Calculated properties

LiZn2AlTe4 (Pnma) | r²SCAN+rVV10 | volume: 29.0 Å³ per atom
K2NiF4-type cesium tetrachlorocadmate (I4/mmm) | r2SCAN | hole self-trapping energy: 0.87 eV | depth of the self-trapped hole's level: 2.62 eV
NbOCl2F (P-1) | r²SCAN+rVV10 | density: 3.08 g/cm³ | energy above competing phases: -2 meV/atom | cohesive energy: 5.04 eV/atom
anti-CdCl2-type Cs2O (R-3m), gap: HSE06, wavelength: 589, thickness: 500 | PBE with spin-orbit coupling, by independent particles and with the shift to HSE06's gap, where absorption reaches 1 per μm (remark: by direct transitions alone, 0.68 eV above the indirect gap) | photon energy at which absorption reaches 1 per μm with spin-orbit coupling: 2.94 eV
Ba2ThP2 (P-3m1) | HSE06 | theoretical band gap: 0.00 eV
BaGa2H2 (P-3m1), face: (0 0 1) | r²SCAN, with faces that a learned potential relaxed and DFT didn't | formation energy of a 5 nm particle, from slabs that a learned potential relaxed and DFT didn't: -0.429 eV per atom
Rb2BaTe2 (P-3m1) | r²SCAN+rVV10 | net moment: 0.00 μB per atom
germanium containing 10^17.8 gallium atoms per cm³, grown in a 10^−1 bar hydrogen atmosphere at 600 °C and then heat-treated at 300 °C | VASP (PBEsol with hybrid band edges) (remark: in holes, at the solubility limit) | log10 of the doping limit per cm³: 20.39
Heusler Au2HfIn(111) | PBE | surface energy: 0.84 J/m²
Si: silicon with 1 As added and 3 Si removed, in charge state −1, structure aa5968 | Our DFT code (PBEsol) | energy from the start: -0.80 eV
SrPuN2 (R-3m) | r2SCAN | largest atomic moment: 3.78 μB | magnetisation: 0.71 T | lead of parallel spins over the best other order: 5 meV per magnetic atom
Hg–O in 4 nm of Ga28In8N36 | VASP (HSE06 on PBE+U geometries) | log10 of the internal quantum efficiency at 10 A/cm²: 1.90 %
BaTh4IrPt4 (Cmcm) | r²SCAN+rVV10 | energy of formation: -1.15 eV per atom
β-brass (CuZn) (Pm-3m), (110) surface | learned potential, on a structure that it relaxed and DFT didn't | adsorption energy of Cl by a learned potential, which relaxed the structure: -0.97 eV | adsorption energy of OH by a learned potential, which relaxed the structure: -0.06 eV | adsorption energy of Cl less that of OH by a learned potential, which relaxed the structure: -0.91 eV
claudetite II (arsenic(III) oxide) (P21/c) | DD-r²SCANH with spin-orbit coupling | excess of the least direct gap over the band gap by DD-r2SCANH: 0.24 eV
uranium tetraaluminide (Imma) | r2SCAN | energy of formation: -0.23 eV per atom [measured: formation enthalpy -31.2 kcal/mol]
Li2PbCl6 (P-31m) | r²SCAN+rVV10 | density: 3.48 g/cm³ | energy above competing phases: 22 meV/atom | cohesive energy: 3.04 eV/atom
LaIrGaSnSi (P4/nmm) | r2SCAN | volume: 21.2 Å³ per atom
La2Mg3Al (P4332) | r2SCAN | energy of formation: -0.25 eV per atom
KLaO2 (R-3m) | r2SCAN | volume: 18.6 Å³ per atom [measured: volume 18.49 Å³/atom (diffraction)]
A15 Ti3Hg | r²SCAN+rVV10 | density: 8.36 g/cm³ | energy above competing phases: -68 meV/atom | cohesive energy: 4.04 eV/atom | states at Fermi level: 0.83 per eV per atom
Ba4Al2Hf2O11 (Cm) | r2SCAN | energy of formation: -3.42 eV per atom
Li2MgOF2 (I4/mmm) | r2SCAN | net moment: 0.00 μB per atom
Cu2SiTe3 (Cc) | HSE06 | theoretical least direct gap: 0.95 eV